DFT results

At the HSE06@PBE level, a (010)-oriented surface of SrSiN<sub>2</sub> (P2<sub>1</sub>/c, No. 14) (7.3 Å film) shows a calculated band gap of 2.97 eV. As measured, bulk SrSiN2 (P21/c) has an optical gap of 4.2 eV (roughly, at an unstated temperature).
According to GGA-PBEsol, a (11-20)-oriented surface of MgZn<sub>2</sub>O<sub>3</sub> (P3m1, No. 156) (8.1 Å film) has a calculated band gap of 1.70 eV. When MgZn2O3 (alloy, P63mc) is measured, the band gap is 3.99 eV (film, optical transmission).
According to PBE0@PBE, a (110)-oriented surface of antifluorite potassium hexachloroplatinate (3.4 Å film) has a calculated band gap of 4.49 eV.
At the r2SCAN0 level, ferroelectric LiTaO3 (R3c) shows a calculated band gap of 6.35 eV. Measurements on it find a band gap of 4.71 eV (UV absorption edge).